Computed values

In2Cu2Hf2Se5S (Pm), under uniaxial strain of -1.5% in the [100] direction
functional: PBEsol
energy difference ΔE with respect to the unstrained lattice: 0.661 meV/atom
uniaxial stress σ (positive in tension): -0.534 GPa

Cd3Zn2S5 (I-4m2)
functional: MS-PBEl
ΔEf: -0.63 eV/atom

CTe2 (carbon ditelluride) (P4_2/mnm), under an applied pressure of 1.5 GPa
functional: r²SCAN+D3(BJ)-ATM
V/N: 32.0 A^3/atom

inverse perovskite Ti3AlN, under uniaxial strain of +3.6% in the [001] direction
functional: BLYP
remark: doubtful
energy difference ΔE with respect to the unstrained lattice: 0.304 meV/atom

TaRuCoCu (Pmmm)
functional: r²SCAN+SOC
net magnetic moment μ: 0.23 Bohr magnetons per atom

SrCu2GeSe4 (P3221)
functional: MS2
remark: doubtful: it includes the strain energy of another functional's geometry
ΔEf: -0.69 eV/atom

Hf2SnSe6 (C2/m), on the lattice of Ti2SnSe6
functional: HSE06
calculated band gap: 0.76 eV

Ca2Al3Ga5 (Pm)
functional: LDA
remark: doubtful: it includes the strain energy of another functional's geometry
ΔEf: -0.36 eV/atom

chalcopyrite magnesium silicon arsenide, biaxial ε∥ = -1.5%, (100) plane
functional: LDA
energy difference ΔE with respect to the unstrained lattice: 2.987 meV/atom
average in-plane stress (tensile positive): -1.397 GPa

ZrSnPt2Se8 (Pm)
functional: OFR2
remark: doubtful: it includes the strain energy of another functional's geometry
energy relative to the P2/m ordering: -27.53 meV/atom

ScRh4In3 (Pmmm), under uniaxial strain of -3% in the [010] direction
functional: r2SCAN
a: 3.429 Å
lattice parameter b: 4.293 Å
cell length c: 8.888 Å
mass density: 10.17 g/cc
mean nearest-neighbour distance: 2.747 Å
shortest center-to-vertex distance in the Rh coordination polyhedron: 2.747 Å

AuCd-type MoIr
functional: HSE06
calculated band gap: 0.00 eV
experimental value: band gap = 0 eV (a metal, no gap)

Ga4AlAs5 (I-4), +1.5% biaxial strain in the (001) plane
functional: SCAN
CBM effective mass: 0.05 m0

YRu2GeSi (I4mm)
functional: LDA
remark: doubtful: it includes the strain energy of another functional's geometry
ΔEf: -0.81 eV/atom

MnFe2PtNi4 (P4/mmm)
functional: PBEsol+SOC
net magnetic moment μ: 1.35 Bohr magnetons per atom

NaBr (P63/mmc), at 3 GPa
functional: GLLB-SC
hole conductivity effective mass (directional harmonic mean): 1.114 m0

SmBi2O4Cl (P4/mmm)
functional: LDA+U+SOC
net magnetic moment μ: 0.62 Bohr magnetons per atom

HfMo2S8 (P-3m1)
functional: rev-vdW-DF2
remark: doubtful: it relaxed to a cell whose proportions differ from the given one's by over 8%
hole conductivity effective mass (directional harmonic mean): 0.669 m0

SrCu2O2 (I41/amd)
functional: HSE06
V/N: 14.9 A^3/atom

Sr2RuPdZn (Imm2)
functional: SOGGA11
V/N: 25.2 A^3/atom

YNiIn5 (P4/mmm)
functional: PBEsol
calculated band gap: 0.00 eV

Lu3PbC (Pm-3m), at the lattice parameters of Lu3SnC
functional: WC
mean density of states in a window of roughly ±0.2 eV centred on EF: 0.432 states/eV per atom

MnS (P63mc)
functional: HSE06
remark: not the ground state
V/N: 23.0 A^3/atom
experimental value: MnS (F-43m): volume = 21.95 Å³/atom (diffraction)

SiCl2F3I (Cmce), under an applied pressure of 1 GPa
functional: r²SCAN+D3(BJ)
a: 6.269 Å
lattice parameter b: 8.211 Å
cell length c: 22.84 Å
mass density: 3.197 g/cc
mean nearest-neighbour distance: 1.956 Å
shortest center-to-vertex distance in the Cl coordination polyhedron: 2.485 Å

Ni2GeSi (P21/m)
functional: PET-OMAD-S (machine-learned potential)
V/N: 12.5 A^3/atom

V3NbHf2N6 (P3m1)
functional: MACE-MPA-0 (machine-learned potential)
remark: without LO-TO splitting
maximum zone-center phonon frequency (no LO-TO splitting): 529 cm-1

MgTi4Ag2Zn (R-3m)
functional: PET-OMat-S (machine-learned potential)
V/N: 17.5 A^3/atom

CoPt7 (Fm-3m), (001)-plane biaxial strain: +2%, cell clamped out of plane
functional: HISS
remark: doubtful
mean density of states in a window of roughly ±0.2 eV centred on EF: 0.442 states/eV per atom
energy difference ΔE with respect to the unstrained lattice: 19.64 meV/atom
average in-plane stress (tensile positive): 10.03 GPa

Mg2GdAu (I4/mmm)
functional: HSEsol
speed of sound (longitudinal, polycrystalline): 3.682 km/s
polycrystalline transverse sound velocity: 2.000 km/s
elastic-constant Debye temperature TD: 243.2 K

Nb2TiTa2C5 (R3m), under an applied pressure of 4 GPa
functional: PBEsol
V/N: 10.7 A^3/atom

Nb3VO8F4 (Pmm2), at the lattice parameters of TaNb3O8F4
functional: HSE06
calculated band gap: 2.96 eV

Tl2RhF6 (Fm-3m), under uniaxial strain of -1% in the [110] direction
functional: r2SCAN
mass density: 6.694 g/cc
mean nearest-neighbour distance: 2.149 Å
shortest center-to-vertex distance in the Rh coordination polyhedron: 1.902 Å
longest Rh–neighbour distance in the first coordination sphere: 1.957 Å
mean transverse strain ε_trans: 1.696 %